{"formula": "monoclinic Cu2NiSiO5", "sg": "C2/m", "xc": "r2SCAN+U", "G-modulus [GPa]": 52, "Young's modulus E [GPa]": 137}
{"formula": "orthorhombic PdSe2", "sg": "Pbca", "xc": "r2SCAN+rVV10", "average volume per atom [A^3/atom]": 21.9, "lab value": "volume = 21.20 Å³/atom (diffraction)"}
{"formula": "tetragonal La2SbO", "sg": "P4/nmm", "xc": "the Boltzmann equation for a metal (on r2SCAN's electron-phonon coupling, with PBEsol's spin-orbit correction)", "conduction-electron mean free path at 300 K calculated with r2SCAN plus any correction for spin-orbit interaction [nm]": 5.2, "intrinsic (phonon-limited) resistivity ρe-ph at T = 300 K (r²SCAN plus SOC correction, if any) [uOhm cm]": 46.86, "ρ(300 K) for 8 nm × 8 nm wire (r2SCAN, SOC-corrected where applicable) [uOhm cm]": 44.3, "Drude transport lifetime τtr at T = 300 K [fs]": 10.1, "r2SCAN electrical resistivity anisotropy ratio (max/min, including any SOC correction)": 7.97, "phonon-limited resistivity at 300 K along the most conductive direction (r2SCAN, with any spin-orbit correction) [uOhm cm]": 33.20}
{"formula": "tetragonal HfNbC2", "sg": "I41/amd", "xc": "r2SCAN", "D_calc [g/cc]": 10.38, "formation energy with respect to competing phases [meV/atom]": 6, "cohesive energy (E_coh) [eV/atom]": 7.88, "DOS(EF) [per eV per atom]": 0.26}